When IrRh6In in P4/mmm (+3% uniaxial strain along [001]) is calculated with PBEsol, the volume is 14 Å³/atom.
We ran PET-OMat-S (machine-learned potential) on MoCr3Al2C2 in P3m1 (biaxial ε∥ = -0.5%, (10-10) plane) and found that its volume is 12 Å³/atom.
When Zr3Pd5 in P4/mmm (+0.75% strain applied along the [110] axis) is calculated with r2SCAN, the volume is 18 Å³/atom.
We ran r2SCAN on ReFeRhGe in F-43m (remark: doubtful) and found that its volume is 14 Å³/atom.
We ran r2SCAN on MoRu3 in Pmm2 and found that its volume is 14 Å³/atom.
We ran HSE06 on Zn3InAlSe6 in R3 (-1.5% biaxial strain in the (0001) plane) and found that its volume is 24 Å³/atom.
When BC2V6 in R-3 (biaxial ε∥ = +0.5%, (0001) plane) is calculated with PBEsol, the volume is 11 Å³/atom.
In experiments on unstrained KNbO3 (P4mm), the volume is 12.98 Å³/atom (diffraction). When KNbO3 in Pm-3m (-1% uniaxial strain along [001]) is calculated with PBEsol, the volume is 13 Å³/atom.
When GdSc2ZnN in P4/mmm (under an applied pressure of 2.5 GPa) is calculated with HSE06, the volume is 18 Å³/atom.
When ZrPtNi3Pd in Cm (ordered Cm structure with 33% unlike-atom pairs) is calculated with PBEsol, the volume is 13 Å³/atom.
We ran PBEsol on Cs2LiVI6 in P-3m1 (+1% strain applied along the [0001] axis) and found that its volume is 38 Å³/atom.
We ran MACE-MPA-0+D3(BJ) (machine-learned potential) on C4H12F4O2Se2Sn2 in P-1 (under an applied pressure of 8 GPa) and found that its volume is 10 Å³/atom.
When C11b Cr2Al in I4/mmm (at 4 GPa) is calculated with PBEsol, the volume is 12 Å³/atom.
We ran r2SCAN on Sn4Pb4SeSTe6 in P-1 and found that its volume is 32 Å³/atom.
When MgCd2Zn2O5 in I-4m2 is calculated with SCAN+rVV10, the volume is 13 Å³/atom.
We ran PBEsol on Cu5AuSn2 in Amm2 (biaxial ε∥ = -1.5%, (001) plane) and found that its volume is 15 Å³/atom.
We ran LAK on InSnO3 in P-31m and found that its volume is 18 Å³/atom.
Measurements on LiSb3O8 (P21/c) find a volume of 11.20 Å³/atom (diffraction). When LiSb3O8 in C2/m is calculated with mBEEF (remark: doubtful: it relaxed to a cell whose proportions differ from the given one's by over 8%), the volume is 14 Å³/atom.
We ran SevenNet-0+D3(BJ) (machine-learned potential) on Cd3Zn5S6Te2 in P3m1 (biaxial ε∥ = +1.6%, (0001) plane) and found that its volume is 24 Å³/atom.
We ran PBEsol on Sr2GeS4 in P21/m and found that its volume is 24 Å³/atom.
We ran PBEsol on Ge2HgS2Te in P-3m1 and found that its volume is 22 Å³/atom.
Measurements on unstrained Ta3O8 (Pmma) find a volume of 13.02 Å³/atom (diffraction). When Ta3O8 in Pmma (+0.75% strain applied along the [010] axis) is calculated with r2SCAN, the volume is 14 Å³/atom.
We ran PET-OMat-S+D3(BJ) (machine-learned potential) on C4H20B4Cl2N2O6 in P-1 (under an applied pressure of 3 GPa) and found that its volume is 8 Å³/atom.
We ran r2SCAN on InPbBi in Cm and found that its volume is 31 Å³/atom.
When CoPt7 in Fm-3m is calculated with HSE06, the volume is 15 Å³/atom.
We ran PBEsol on SnGe5SeTe5 in Cm (+3% strain applied along the [001] axis) (remark: doubtful: the cells may differ in a second way, such as a distortion that only some of them made, so their differences needn't come from the stated change) and found that its volume is 26 Å³/atom.
When Sr2SbI in R-3m is calculated with HSE06, the volume is 40 Å³/atom.
When ordered LuIn0.5Ga0.5 in P4/mmm is calculated with HSE06, the volume is 23 Å³/atom.
When WSe3O12 in C2 (+2% strain applied along the [001] axis) is calculated with PET-MAD-S 1.6 (machine-learned potential), the volume is 10 Å³/atom.
We ran SOGGA on stannite Cu2CdGeSe4 (-1.2% strain applied along the [110] axis) and found that its volume is 22 Å³/atom.
We ran HSE06 on Os4O5 in Cmcm and found that its volume is 12 Å³/atom.
When Nb5W4Co in P4/mmm is calculated with r2SCAN (remark: not the ground state; doubtful), the volume is 16 Å³/atom.